DFT results

At the PBE level, InB₄Sb₅ (space group #160) shows a density of states within about 0.2 eV of the Fermi level of 0.256 states/eV per atom.
At the PBEsol level, wurtzite MgTe (at a pressure of 2 GPa) shows a calculated band gap of 2.61 eV. In experiments on MgTe (β, wurtzite, P63mc) at ambient pressure, the band gap is 3.49 eV (direct).
At the PBEsol level, Ag₆AsPS₆ (space group #146) (+1.2% [0001] uniaxial strain) shows a volume of 20.4 Å³/atom.
At the optB88-vdW level, ordered Ba₀.₅Sr₀.₅VO₃ (space group #187) shows a density of states within about 0.2 eV of the Fermi level of 0.483 states/eV per atom, a spin polarisation near the Fermi level of 79.89 % and a largest spin moment on one atom of 0.283 μB.
According to r²SCAN, Li₃Al₂ (space group #166) has a lattice constant a of 4.439 Å, a density of 1.546 g/cm³, a mean distance to the nearest neighbour of 2.720 Å and a shortest distance from Al to its first shell of neighbours of 2.700 Å. In the lab, it shows a = 4.482, c = 14.18 Å (powder X-ray diffraction).
At the r²SCAN level, BaAl2HfO6 (space group R32) shows a calculated smallest direct gap of 3.653 eV.
At the PBEsol level, cubic LaAlO3 (space group Pm-3m) (-0.75% biaxial strain in the (001) plane) shows an energy relative to the unstrained cell of 1.579 meV/atom and a mean in-plane stress, positive in tension of -3.076 GPa.
At the SevenNet-l3i5+D3(BJ) (machine-learned potential) level, BaSrLaRuO₆ (space group #146) ((0001)-plane biaxial strain: -1.5%) shows a volume of 15.2 Å³/atom.
According to PBE, MgZnCu (space group #74) (+2.4% [100] uniaxial strain) has a calculated band gap of 0.00 eV.
According to PBE, Fe₃PdN (space group #221) (in the Fe₃NiN lattice) has a mean distance to the nearest neighbour of 2.044 Å and a mean distance from the Pd site to its 12 nearest neighbours of 2.670 Å.
According to GW (G₀W₀@PBE), monoclinic InSe (space group C2/m) has a calculated band gap of 0.99 eV. Experimentally, InSe (layered bulk crystal, polytype not specified, R3m) has a band gap of 1.35 eV (optical transmission).
At the PBEsol level, a two-dimensional (2D) nanosheet of GeInSbSe₄ shows an electron affinity of 4.98 eV.